Within PBEsol+SOC, La2AgCd3 (P-6m2) (in the unit cell of La2AgIn3) is found to have a mean density of states in a window of roughly ±0.2 eV centred on EF of 1.058 states/eV per atom.

Within r2SCAN+D3(BJ), SbGaSSe2 (R3m) is found to have an atomic volume of 26 Å3/atom.

Within DD-RSH-CAM, orthorhombic lanthanum gallium oxide (Pnma) (shear strain of +1.5% between the [001] and [010] directions) is found to have a theoretical Eg (direct) of 6.848 eV. In experiments on unstrained LaGaO3 (Pnma), the band gap is 4.4 eV.

Within r2SCAN meta-GGA, eta-AuSn4 (Ccce) (-1.5% uniaxial strain along [100]) is found to have a lowest optical-branch frequency at the BZ center (negative for an imaginary mode) of 34.13 cm-1.

Within vdW-DF2, WO2F2 (Pmc21) is found to have an atomic volume of 20 Å3/atom.

Within r2SCAN meta-GGA, Mg3CdSSeTe2 (Cm) (at 2 GPa) is found to have a unit-cell edge length a of 8.639 Å, a lattice parameter b of 8.635 Å, a lattice constant c of 7.418 Å, a ρ of 4.070 g/cm3, an average nearest-neighbor distance of 2.549 Å and a min. Mg–1NN distance of 2.445 Å.

WPt2 (I4/mmm) was studied in HSE06 hybrid DFT, where its lowest optical-branch frequency at the BZ center (negative for an imaginary mode) equals 46.93 cm-1.

Within HSE12s, Sr2Ag2Al (Immm) is found to have a lowest optical-branch frequency at the BZ center (negative for an imaginary mode) of 74.42 cm-1.

Within r2SCAN meta-GGA, BaRh2As (R-3m) is found to have an enthalpy of formation of -0.6 eV atom⁻¹.

Within r2SCAN meta-GGA, Y3OsZn2 (P4/mmm) is found to have a theoretical E_gap of 0.0 eV.

Within r2SCAN meta-GGA, Sr6S5Se (C2/m) (+2.25% biaxial strain parallel to (001), zero out-of-plane strain) is found to have a mean in-plane stress (negative in compression) of 2.448 GPa.

BaSr2ZnTe4 (P2/m) was studied in MACE-MPA-0 (machine-learned potential) (remark: without LO-TO splitting), where its highest phonon wavenumber at q = 0 (without LO–TO splitting) equals 153 cm-1.